Calculated properties

GW (G₀W₀@r2SCAN) predicts that ordered GeS<sub>0.5</sub>Se<sub>1.5</sub> (Cm) (biaxially strained by -3.6% in the (001) plane) has a calculated band gap of 2.45 eV.

As measured, Li3Sb (Fm-3m) has a band gap of 1.25 eV (β). evGW@r2SCAN predicts that Li3Sb (Fm-3m) has a calculated band gap of 1.48 eV.

DFT (PBEsol) gives Ti4SiN3 (R-3m) a calculated band gap of 0.00 eV.

Experimentally, unstrained InSb (cubic, F-43m) has a band gap of 0.18 eV (300 K). TASK gives zinc-blende indium monoantimonide (biaxially strained by +1% in the (001) plane) a calculated band gap of 0.23 eV.

In the lab, InP0.6As0.4 (alloy, F-43m) shows a band gap of 0.93 eV (film, 4 K, photoluminescence). hybrid DFT (HSE06) predicts that ordered InP<sub>0.6</sub>As<sub>0.4</sub> (C2) has a calculated band gap of 0.96 eV.

TASK gives BaRhCoP2 (I-4m2) (on the lattice of BaRhCoAs2) a calculated band gap of 0.00 eV.

hybrid DFT (HSE06) gives Y<sub>2</sub>CuAu (Fm-3m) (fixed Y<sub>2</sub>CuGa cell) a calculated band gap of 0.00 eV.

DFT (PBEsol) gives Mg<sub>2</sub>YCu<sub>2</sub> (I4/mmm) a calculated band gap of 0.00 eV.